Computed values

At the HSE06 level, ZnAl2O4 spinel (-0.75% uniaxial strain parallel to [110]) (remark: without LO-TO splitting) shows a highest Γ-point phonon frequency of 787 cm⁻¹. Experimentally, unstrained ZnAl2O4 (Fd-3m) has a highest zone-centre phonon of 758 cm⁻¹ (single crystal, Raman).

At the PBEsol level, Cu2PdZn3 (P4/mmm, tetragonal) shows a computed VBM–CBM gap of 0.00 eV.

According to PBEsol, Cd3Zn2SeTe4 (R3m, rhombohedral) has a Debye temperature ΘD from the average sound velocity of 186.2 K.

At the r2SCAN+D4 level, Cd2HgS2Te (P3m1, trigonal) shows a computed VBM–CBM gap of 0.00 eV.

At the DD-RSH-CAM+SOC level, CdHg2MgTe4 (I-4, tetragonal) shows a computed Eg (direct) of 1.055 eV.

According to PET-MAD-S 1.6 (machine-learned potential), YInTe2 (Amm2, orthorhombic) (remark: doubtful: this method may have relaxed the cell to another structure than the given one) has a lowest zone-center optical phonon frequency (negative if imaginary) of 37.17 cm⁻¹.

At the PBEsol level, ZnGa2Se4 (P-42m, tetragonal) (remark: without LO-TO splitting) shows a highest Γ-point phonon frequency of 268 cm⁻¹. In experiments on ZnGa2Se4 (alloy, I-42m), the highest zone-centre phonon is 265.3 cm⁻¹ (Raman).

At the PBEsol+DMFT level, NiAu3 (P4/mmm, tetragonal) shows a long-time d-shell moment in the paramagnet (maximum over sites) of 0.367 μB, a maximum instantaneous local moment of a d shell of 1.002 μB and a mass enhancement factor of 1.991.

At the HSE06 level, Mn2AlGe (I4mm, tetragonal) shows a Fermi velocity averaged over the Fermi surface of 3.675 10⁵ m/s.

According to PET-OMat-S (machine-learned potential), Zr2VAl3 (R-3m, rhombohedral) (-2.4% uniaxial strain parallel to [0001]) has an atomic volume of 17.6 Å3/atom.

According to rMS-RPBEl, Ag2CdSe4 (I41/a, tetragonal) has an atomic volume of 23.6 Å3/atom.

According to HSE12s, MgScInZn (Pmmm, orthorhombic) (remark: without LO-TO splitting) has a highest Γ-point phonon frequency of 266 cm⁻¹.

At the r2SCAN level, Cs2TaOBrF4 (I4mm, tetragonal) shows a crystal density of 4.497 g/cm^3, a mean distance to the closest neighbouring atom of 2.292 Å, a lattice parameter along the a axis of 6.963 Å, a lattice parameter c of 9.421 Å and an average distance from the F site to the atoms in its nearest-neighbour shell of 1.941 Å.

According to LDA+SOC, Zr2Cd (I4/mmm, tetragonal) has a density of states within about 0.2 eV of the Fermi energy of 0.910 states/eV per atom and a Fermi velocity averaged over the Fermi surface of 3.215 10⁵ m/s.

According to HSE12s, ZrAgInAl (Pmmm, orthorhombic) has a density of states within about 0.2 eV of the Fermi energy of 0.289 states/eV per atom and a Fermi velocity averaged over the Fermi surface of 7.076 10⁵ m/s.

According to r2SCAN, Au2Al2Se3S (P1, triclinic) has an atomic volume of 21.4 Å3/atom.